First-principles data

crystal  symmetry  system  theory  remark  VBM depth below vacuum [eV]  measured
NaZnF3 (sodium zinc fluoride)  Pnma, #62  (001) facet, 8.1 Å thick layer  PBEsol  -  7.30  -
BN  P-6m2  sheet, 2 layers  rev-vdW-DF2  doubtful  6.04  -
Li2HOI(001) surface  Pnma, #62  13.0 Å thick layer  PBEsol  -  5.84  -
rhombohedral bismuth(III) selenide  R-3m, #166  2D form, 2-layer stack  LDA  -  5.91  -
ordered In0.5Ga0.5S  R3m, #160  2D form, 4-layer stack  PBEsol+D3  doubtful  6.29  -
ordered Cd0.5Zn0.5Cl2  P2/m, #10  2D form, 2-layer stack  PBE  -  7.85  -
wulfenite (lead molybdate)  I41/a, #88  (001) facet, 9.0 Å thick layer  PBE  -  6.94  -
corundum-type indium(III) oxide(0001) surface  R-3c, #167  4.9 Å thick layer  PBE0@PBE  -  7.17  In2O3 (Ia-3): ionisation energy 8.15 eV
CuPt-type In0.5Al0.5P(11-20) surface  -  10.1 Å thick layer  r2SCAN  -  5.69  -
zinc-blende cadmium oxide(110) surface  -  10.6 Å thick layer  HSE06  -  6.57  -
GaSb (gallium antimonide)  -  (110) facet, 8.8 Å thick layer  PBE  -  4.56  ionisation energy 4.91 eV ((110) face)
InSb3Se3Te3  -  2D form  PBE  doubtful  5.31  -